[PBEsol] trigonal Hf1 O1 S1 Ti1 (P3m1), constrained to the HfZrSO lattice: minimum optical phonon frequency ω_min at the Γ point (imaginary modes negative) = 134.0 cm^-1
[r2SCAN] tetragonal Mn1 Rb1 Sb1 (P4/nmm): cell volume per atom = 32 Å³ per atom [experiment: volume 31.60 Å³/atom (diffraction)]
[PBEsol] KCr3O8 (C2/m), -1% uniaxial strain along [001]: maximum local spin moment = 2.395 μ_B, energy relative to the unstrained structure = 0.299 meV per atom, σ_uniaxial (tensile > 0) = -0.366 GPa
[PBEsol] rock-salt CsCl (Fm3̄m), (001) biaxial strain, ε = +1%: energy relative to the unstrained structure = 0.743 meV per atom, half-trace of the in-plane stress tensor (compression negative) = 0.349 GPa
[LDA] VTa2CN2 (P3m1): cell volume per atom = 10 Å³ per atom
[PBEsol] orthorhombic Co3 Pd2 Ru1 Si3 (Amm2), shear strain of +1.5% between the [001] and [100] directions: average DOS within approximately ±0.2 eV of the Fermi level = 0.880 states/eV per atom, spin polarization P close to the Fermi level = -29.98 %, maximum local spin moment = 0.784 μ_B, energy relative to the unstrained structure = 0.850 meV per atom, tangential stress = 1.483 GPa
[PBEsol] monoclinic Nb1 O10 Sb2 Ta1 (Pm): calculated Eg^dir = 2.044 eV
[PBE] trigonal C1 Si1 Sn2 (P3m1), +1.2% uniaxial deformation along [0001]: average DOS within approximately ±0.2 eV of the Fermi level = 0.178 states/eV per atom, ⟨vF⟩ = 3.695 10⁵ m/s, energy relative to the unstrained structure = 1.401 meV per atom, σ_uniaxial (tensile > 0) = 1.788 GPa
[WC] hexagonal Cu1 Ti1 (P6̄m2) (remark: doubtful: it includes the strain energy of another functional's geometry): heat of formation = 0.1 eV atom⁻¹ [experiment: Cu1 Ti1 (P4/nmm): formation enthalpy -22.25 kJ/mol (calorimetry)]
[MACE-MPA-0 (machine-learned potential)] rhombohedral Cd2 O6 Sn1 Ti1 (R3): heat of formation = -2.0 eV atom⁻¹
[PBE] SrAl2HfO6 (Imm2), +3% biaxial strain in the (100) plane, other dimensions held: calculated energy band gap = 4.1 eV
[PBEsol] tetragonal F1 N1 Sr1 Zn1 (P4/nmm): Voigt–Reuss–Hill shear modulus = 28.86 GPa, Hill-averaged Young's modulus = 77.90 GPa, elastic modulus C11 = 151.0 GPa, elastic modulus C12 = 54.05 GPa, elastic modulus C13 = 52.44 GPa
[PBEsol] monoclinic Ag1 Au7 O4 (P2/m): density = 12.58 g/cc, mean NN distance = 2.055 Å, unit-cell parameter a = 4.762 Å, unit-cell parameter b = 6.068 Å, unit-cell parameter c = 7.318 Å, β (conventional cell) = 104.5 °
[PBEsol] InGa4P5 (R3m): heat of formation = -0.4 eV atom⁻¹
[PET-OMat-S (machine-learned potential)] tetragonal Ga1 Na1 Se1 Te1 (P4mm): heat of formation = -0.4 eV atom⁻¹
[HSE06] monoclinic Ca2 N3 V1 (C2/c), (001) biaxial strain, ε = +2.25%: calculated Eg^dir = 2.844 eV
[LDA] Nb2O5 (Pbam), +1% uniaxial strain along [010] (remark: doubtful): harmonic average of the effective mass of holes over crystal directions = 3.786 m₀
[PET-OMat-S (machine-learned potential)] PtPdSi2 (Pm): compression modulus = 159 GPa
[PET-MAD-S 1.6 (machine-learned potential)] rhombohedral As2 In7 Sb5 (R3m): cell volume per atom = 33 Å³ per atom
[LDA] famatinite (Cu₃SbS₄), (001) biaxial strain, ε = +2%: average DOS within approximately ±0.2 eV of the Fermi level = 0.231 states/eV per atom
[r2SCAN] tetragonal Bi4 Ca2 Hf1 Mn1 (P4̄m2): magnetic moment per atom = 0.4 μ_B/atom
[CHGNet 0.3.0 (machine-learned potential)] orthorhombic NiGe (Pnma), -0.8% uniaxial strain along [100]: energy relative to the unstrained structure = 0.159 meV per atom, σ_uniaxial (tensile > 0) = -0.437 GPa
[MACE-MPA-0 (machine-learned potential)] cubic Ir1 Ni1 (Pm3̄m), at 1.5 GPa: cell volume per atom = 13 Å³ per atom
[SevenNet-0 (machine-learned potential)] MoSeTe, sheet, +2% biaxial strain in its plane (remark: without LO-TO splitting): maximum zone-center phonon frequency (no LO-TO splitting) = 271 cm^-1